First-principles data

Task: estimate the HSE06 result for tetragonal Ir1 O4 Rb3 (No. 139).
Answer: calculated gap between filled and empty levels 1.571 eV and largest spin moment on one atom 0.805 μB

Task: estimate the r2SCAN result for a nickel substitutional on silver (NiAg) in rhombohedral Ag1 In1 Se2 (No. 166) (1-in-7 replacement) (remark: doubtful: the moment doesn't fit the electron count, so bands are partly filled on this k-mesh).
Answer: net spin moment of the cell 2.011 μB and largest spin moment on one atom 1.402 μB

Task: estimate the HSE06 result for a sheet of WMoTe4.
Answer: electron affinity 3.68 eV

Task: estimate the HSE06 result for the (110) facet of monoclinic Ni5 Pt4 (No. 12) (13.3 Å thick film).
Answer: calculated band gap 0.00 eV

Task: estimate the PBEsol result for the (110) surface of Y4HfRh5 (P4/mmm) (9.4 Å film).
Answer: density of states within about 0.2 eV of the Fermi level 0.702 states/eV per atom

Task: estimate the rSCAN result for hexagonal Ba3 N1 Na1 (No. 194).
Answer: density of states within about 0.4 eV of the Fermi level 0.720 states/eV per atom

Q: What does MS0 give for a lanthanum substitutional on barium (LaBa) in trigonal Ba2 Sn3 Zn6 (No. 157) (1-in-6 replacement) (remark: doubtful: it includes the strain energy of another functional's geometry)?
A: The substitution energy is -0.47 eV.

Q: What does r2SCAN give for the (10-10) facet of trigonal Mg1 O6 Sc2 Sn1 (No. 164) (8.7 Å thick film)?
A: The calculated smallest direct gap is 1.939 eV.

Task: estimate the r2SCAN result for the (110) facet of thortveitite-type Sc2Ge2O7 (10.3 Å thick film).
Answer: calculated smallest direct gap 4.827 eV

Task: estimate the LDA (VWN) result for the (110) surface of HfZrSi2 (P4/mmm) (13.3 Å film) (remark: doubtful).
Answer: density of states within about 0.2 eV of the Fermi level 0.314 states/eV per atom

Task: estimate the PBEsol result for orthorhombic Mg1 Sn1 Sr1 (No. 62).
Answer: volume 28.7 Å³ per atom
In the lab, Mg1 Sn1 Sr1 (Pnma) shows a volume of 29.35 Å³/atom (diffraction).

Q: What does r²SCAN+rVV10 give for Co substituting for Si in VSi2 (P3212) (1 in 18) (remark: doubtful: it includes the strain energy of another functional's geometry)?
A: The substitution energy is 1.48 eV.

Task: estimate the HSE06 result for InAl3AsSb3 (Cm).
Answer: volume 28.9 Å³ per atom

Task: estimate the r2SCAN result for Br substituting for Te (site 3 of 6) in WMoSTe3 (Pm) (1 in 12).
Answer: density of states within about 0.4 eV of the Fermi level 0.301 states/eV per atom

Task: estimate the r2SCAN result for the (11-20) surface of CaCdPH (P63mc) (6.3 Å film).
Answer: electron affinity 3.06 eV

Task: estimate the r²SCAN+D4 result for inverse spinel CuGa2O4 (Imma).
Answer: largest spin moment on one atom 0.695 μB

Q: What does HSE06 give for a (010) film of Ir5 Mn1 (roughly 11 angstroms thick) (remark: doubtful)?
A: The work function is 5.34 eV.

Q: What does HSE06 give for a rhodium substitutional on silver (RhAg) in orthorhombic Ag1 C4 N3 (No. 46) (16.7% Rh-doped)?
A: The calculated widest gap near the Fermi level is 2.660 eV, the calculated gap between filled and empty levels is 2.660 eV, the net spin moment of the cell is 2 μB and the largest spin moment on one atom is 1.611 μB.

Task: estimate the HSE06 result for trigonal N3 Y1 Zr2 (No. 164) (remark: doubtful: it includes the strain energy of another functional's geometry).
Answer: energy of formation -1.85 eV per atom

Task: estimate the LDA result for a selenium substitutional on aluminum (SeAl) in 2H-CuAlO2 (No. 194) (1-in-8 replacement) (remark: doubtful).
Answer: net spin moment of the cell 0.002 μB and largest spin moment on one atom 0.000 μB

Task: estimate the N12-SX result for tetragonal H2 Sr2 Te1 (No. 139).
Answer: calculated band gap 2.28 eV

Task: estimate the r2SCAN result for the (100) surface of TiPt7 (I4/mmm) (9.7 Å film).
Answer: calculated band gap 0.00 eV

Task: estimate the rVV10 result for a sheet of triclinic Ga1 S2 (No. 2) (2L).
Answer: electron affinity 4.23 eV

Q: What does PET-OMAD-S (machine-learned potential) give for a neutral missing silicon atom (VSi) (site 5 of 6) in orthorhombic C1 Ge1 Si2 (No. 25) (vs. pure elements, 48 atoms/cell)?
A: The defect formation energy is -0.55 eV.

Q: What does mBEEF give for monoclinic Cd1 Mg1 S2 (No. 8)?
A: The volume is 24.1 Å³ per atom.

Task: estimate the HSE06 result for monoclinic O3 Pb1 Sn1 (No. 12).
Answer: calculated band gap 3.07 eV
Measurements on O3 Pb1 Sn1 (Fd-3m) find a band gap of 2.8 eV (powder, UV-vis diffuse reflectance).

Q: What does PET-OMAD-S (machine-learned potential) give for a nitrogen substitutional on carbon (NC) (next to 3 Nb and 1 Si) in trigonal C4 Nb2 Si1 Ta1 (No. 156) (1-in-16 replacement)?
A: The substitution energy is -2.15 eV.

Task: estimate the DSH result for rhombohedral LaGaO3 (R-3c).
Answer: calculated widest gap near the Fermi level 6.492 eV and calculated gap between filled and empty levels 6.492 eV
As measured, LaGaO3 (orthorhombic perovskite, Pnma) has a band gap of 4.4 eV.

Q: What does LDA give for a selenium substitutional on sulfur (SeS) (site 1 of 8) in monoclinic Be1 Cd1 S4 Zn2 (No. 8) (1-in-16 replacement)?
A: The calculated widest gap near the Fermi level is 1.599 eV and the calculated gap between filled and empty levels is 1.599 eV.

Task: estimate the MGGAC result for the (110) facet of cubic Mo1 Nb2 W1 (No. 216) (6.8 Å thick film).
Answer: work function 4.77 eV

Q: What does PBEsol give for trigonal Mg1 Ni5 Te6 (No. 162)?
A: The volume is 18.9 Å³ per atom.

Q: What does r2SCAN give for rhombohedral Cr1 N4 Ti2 Zr1 (No. 160)?
A: The density of states within about 0.4 eV of the Fermi level is 0.325 states/eV per atom, the spin polarisation near the Fermi level is -10.45 % and the largest spin moment on one atom is 2.394 μB.